Computed values

We ran r2SCAN+rVV10 on orthorhombic RbCsS (Pnma) and found that its cell volume per atom is 36 Å³/atom.

When tetragonal MnTe (P4/nmm) is calculated with r2SCAN+rVV10, the cell volume per atom is 29 Å³/atom. As measured, MnTe (P63/mmc) has a volume of 25.20 Å³/atom (diffraction).

We ran r2SCAN+U on tetragonal CoF₄ (I4₁md) and found that its cell volume per atom is 11 Å³/atom.

We ran r2SCANh on monoclinic Co₂P₃O₁₀ (P2₁/m) and found that its cell volume per atom is 11 Å³/atom.

When orthorhombic BiSnHo (Cmcm) is calculated with r2SCAN+rVV10, the cell volume per atom is 27 Å³/atom.

We ran r2SCAN+D4 on trigonal Zr₃Te₄Cl₄ (P3m1) and found that its cell volume per atom is 31 Å³/atom.

When hexagonal Al₃RhGd₂ (P6₃/mmc) is calculated with GGA-PBE, the cell volume per atom is 20 Å³/atom.

When cubic Cs₂SbBr₆ (Fm3̄m) is calculated with r²SCAN, the cell volume per atom is 37 Å³/atom.

When monoclinic NbI₂Br₂ (C2/m) is calculated with r²SCAN, the cell volume per atom is 35 Å³/atom.

When orthorhombic ZnBaOS (Cmcm) is calculated with r²SCAN, the cell volume per atom is 20 Å³/atom. In the lab, it shows a volume of 19.47 Å³/atom (240 K, diffraction).

When Li5TcO6 (C2/m) is calculated with r²SCAN, the cell volume per atom is 8 Å³/atom.

We ran r2SCAN+rVV10 on rhombohedral Zn₃LaP₃ (R3m) and found that its cell volume per atom is 20 Å³/atom.

When TiAuAl (P63/mmc) is calculated with r²SCAN, the cell volume per atom is 16 Å³/atom.

When hexagonal Tl₂Ba (P6₃/mmc) is calculated with r²SCAN, the cell volume per atom is 35 Å³/atom.

We ran r²SCAN on hexagonal WNiN₂ (P6₃/mmc) and found that its cell volume per atom is 10 Å³/atom.

When rhombohedral PtMnF₆ (R3̄) is calculated with r2SCAN+U, the cell volume per atom is 13 Å³/atom. As measured, it has a volume of 13.30 Å³/atom (diffraction).

When IrTeCl (P2/m) is calculated with r2SCAN+rVV10, the cell volume per atom is 23 Å³/atom.

We ran GGA-PBE on rhombohedral PbSiF₆ (R3̄m) and found that its cell volume per atom is 13 Å³/atom.

When tetragonal Mn₂NaSbPo (I4₁md) is calculated with r²SCAN, the cell volume per atom is 29 Å³/atom.

We ran r²SCAN on monoclinic FeCuTlS₂ (Cc) and found that its cell volume per atom is 20 Å³/atom.

When tetragonal TiOF (P4/mmm) is calculated with r²SCAN, the cell volume per atom is 11 Å³/atom.

We ran r²SCAN on cubic CrSrRaSbO₆ (F4̄3m) and found that its cell volume per atom is 13 Å³/atom.

We ran r2SCAN+rVV10 on hexagonal PtRa₃I₄ (P6₃/m) and found that its cell volume per atom is 42 Å³/atom.

We ran r2SCAN+rVV10 on orthorhombic CrMnTe₂I (Pnma) and found that its cell volume per atom is 28 Å³/atom.

When sylvite (KCl) is calculated with GGA-PBE, the cell volume per atom is 32 Å³/atom. In experiments on KCl (Fm-3m), the volume is 30.94 Å³/atom (diffraction).

When LuScCl3 (C2/m) is calculated with HSEsol, the cell volume per atom is 27 Å³/atom.

We ran r2SCAN+U on rhombohedral TcFe₂NiO₆ (R3) and found that its cell volume per atom is 10 Å³/atom.

When tetragonal Co₄ZrSi₂ (P4₂/mnm) is calculated with r²SCAN, the cell volume per atom is 13 Å³/atom.

When rhombohedral Zn₃Li₂NaP₃ (R3m) (treated as non-magnetic) is calculated with r2SCAN+rVV10, the cell volume per atom is 16 Å³/atom.

We ran r²SCAN on Tl2PdSe2 (Immm) and found that its cell volume per atom is 27 Å³/atom.

When tetragonal Ti₅Te₄ (I4/m) is calculated with GGA-PBE, the cell volume per atom is 22 Å³/atom. When it is measured, the volume is 21.65 Å³/atom (diffraction).

We ran r2SCAN+rVV10 on tetragonal Ga₂CdSiSb₄ (I4̄2m) and found that its cell volume per atom is 29 Å³/atom.